Computed values

KGd2CuSe4 [No. 63] was studied in r²SCAN+rVV10, where its elastic constant (C44) equals 19.8 GPa, its elastic constant (C55) equals 27.1 GPa and its elastic constant (C66) equals 40.5 GPa. Mg2MnO3 [No. 164] was studied in hybrid DFT (HSE06), where its calculated least direct gap equals 4.13 eV. Within DFT (r2SCAN), NiCr3S6 [R-3] is found to have a site moments (Ni) of -1.23 μB and a site moments (S) of -0.15 μB. Within DFT (r2SCAN), Zr3TaN4 [No. 166] is found to have an elastic constant (C11) of 484 GPa, an elastic constant (C12) of 161 GPa, an elastic constant (C13) of 202 GPa, an elastic constant (C33) of 450 GPa, an elastic constant (C44) of 202 GPa and an elastic constant (C14) of -56.1 GPa. Experimentally, VO2 (phase not stated) has a Curie-Weiss temperature of -629 K (metallic phase above 340 K, magnetic susceptibility). vanadium dioxide [No. 14] was studied in r²SCAN+U, where its Curie temperature equals 195 K, its mean field temperature equals 266 K, its Curie Weiss temperature equals 262 K, its magnon bandwidth equals 243 meV, its spin wave stiffness equals 246 meV Å² and its exchange stiffness equals 3.2 pJ/m. As measured, Zr0.5Ti0.5O2 (columbite-type (alpha-PbO2), disordered cations, Pbcn) has a bulk modulus of 144 GPa (ceramic, 300 K, high-pressure x-ray diffraction). Within DFT (r2SCAN), ordered Zr0.5Ti0.5O2 [No. 88] is found to have a gap slope with pressure of 5.2 meV/GPa, a calculated gap slope with log volume of -1.06 eV, a calculated least direct gap slope with log volume of -1.74 eV and a hydrostatic bulk modulus of 205 GPa. Tl2PtBrCl3 [Amm2] was studied in r²SCAN+rVV10, where its distance to the next valence band equals 0.42 eV. Within DFT (r2SCAN), LiRuO2 [No. 58] is found to have an elastic constant (C11) of 335 GPa, an elastic constant (C12) of 170 GPa, an elastic constant (C13) of 117 GPa, an elastic constant (C22) of 437 GPa, an elastic constant (C23) of 105 GPa and an elastic constant (C33) of 371 GPa. VFe [Pm-3m] was studied in r²SCAN + spin-orbit coupling, where its orbital moments (spins along a, V) equals -0.024 μB and its orbital moments (spins along a, Fe) equals 0.038 μB. Y3SbSe2 [No. 164] was studied in r²SCAN+rVV10, where its states at the Fermi level equals 0.39 per eV per atom. Within DFT (r2SCAN), Y4CoRu [No. 15] is found to have a states at the Fermi level per eV per atom of its element (Y 4d) of 0.69, a states at the Fermi level per eV per atom of its element (Co 3d) of 0.36 and a states at the Fermi level per eV per atom of its element (Ru 4d) of 0.33. Zr6FeZn2 [No. 189] was studied in DFT (r2SCAN) (remark: metallic, and in good metals electrons carry most of the heat), where its bulk over shear modulus equals 2.86, its longitudinal sound speed equals 4.57 km/s, its transverse sound speed equals 2.23 km/s, its mean sound speed equals 2.50 km/s, its Debye temperature equals 276 K and its minimum lattice thermal conductivity equals 0.69 W/(m K). iron uranate [No. 29] was studied in r²SCAN+U, where its elastic constant (C44) equals 103 GPa, its elastic constant (C55) equals 40.4 GPa and its elastic constant (C66) equals 58.9 GPa. Ca2Cu4InGa3 [No. 115] was studied in DFT (r2SCAN), where its nearest neighbours (Cu–Ga) equals 2.42 Å, its nearest neighbours (Cu–In) equals 2.60 Å and its nearest neighbours (Ca–Cu) equals 3.21 Å. Within r²SCAN+U, K2CrH2F8 [P21/c] is found to have an other spins edge below the valence band top of 1.53 eV and an other spins edge above the conduction band bottom of 1.46 eV. MgNiP2O7 [No. 14] was studied in r²SCAN+U shifted to the HSE06 gap, where its refractive index at long wavelengths equals 1.66, its electronic permittivity equals 2.74, its refractive index at 589 nm equals 1.67, its birefringence at long wavelengths equals 0.016, its birefringence at 589 nm equals 0.016 and its Abbe number equals 72. Within DFT (r2SCAN), Ca2Pd4AgSb3 [P-4m2] is found to have an interband ε2 (3 eV) of 8.2 and an interband ε2 (5 eV) of 6.1. Within DFT (r2SCAN), LaFe2Ni3 [No. 191] is found to have a field gradient Vzz (La) of 5.79 ×10²¹ V/m², a field gradient's asymmetry (La) of 0.00, a quadrupole coupling size (La) of 28.9 MHz, a highest NQR line (La) of 6.19 MHz, a field gradient Vzz (Fe) of -8.36 ×10²¹ V/m² and a field gradient's asymmetry (Fe) of 0.00. Sr2Ag3ZnAl4 [No. 115] was studied in DFT (r2SCAN), where its electrons per atom (filled shells, Ag 4d) equals 9.8, its band centre from the Fermi level (filled shells, Ag 4d) equals -5.51 eV, its electrons per atom (filled shells, Zn 3d) equals 10, its band centre from the Fermi level (filled shells, Zn 3d) equals -7.46 eV, its electrons per atom (filled shells, Al 3p) equals 2.7 and its band centre from the Fermi level (filled shells, Al 3p) equals -2.33 eV. Within DFT (r2SCAN), MnPt5Si [No. 123] is found to have a plasma frequency of 5.22 eV, a rms Fermi velocity of 5.33 ×10⁵ m/s, a resistivity times mean free path of 11.0 ×10⁻¹⁶ Ω m², a lowest plasma frequency of 4.75 eV, a highest plasma frequency of 5.44 eV and a resistivity times mean free path along best axis of 10.6 ×10⁻¹⁶ Ω m². La2Pd3Si [Pmm2] was studied in DFT (r2SCAN), where its unscreened plasma energy of free electrons equals 3.32 eV, its least unscreened plasma energy over polarisations equals 3.16 eV, its lowest plasmon equals 11.14 eV, its plasmonic quality −ε1/ε2 at 633 nm equals 0.31, its sunlight absorbed by an opaque piece equals 44 % and its daylight through a 10 nm film equals 34 %. Within DFT (r2SCAN), Ti3CoRh2 [No. 123] is found to have a states at the Fermi level per eV per atom of its element (Ti 3d) of 1.10, a states at the Fermi level per eV per atom of its element (Co 3d) of 0.26 and a states at the Fermi level per eV per atom of its element (Rh 4d) of 0.67. Fe3Pd4 [No. 12] was studied in DFT (r2SCAN), where its plasma frequency equals 5.13 eV, its rms Fermi velocity equals 5.16 ×10⁵ m/s, its resistivity times mean free path equals 12.5 ×10⁻¹⁶ Ω m², its lowest plasma frequency equals 4.88 eV, its highest plasma frequency equals 5.58 eV and its resistivity times mean free path along best axis equals 10.8 ×10⁻¹⁶ Ω m². Within r²SCAN+rVV10, CsHgNbCl6 [No. 149] is found to have a distance to the next valence band of 1.55 eV.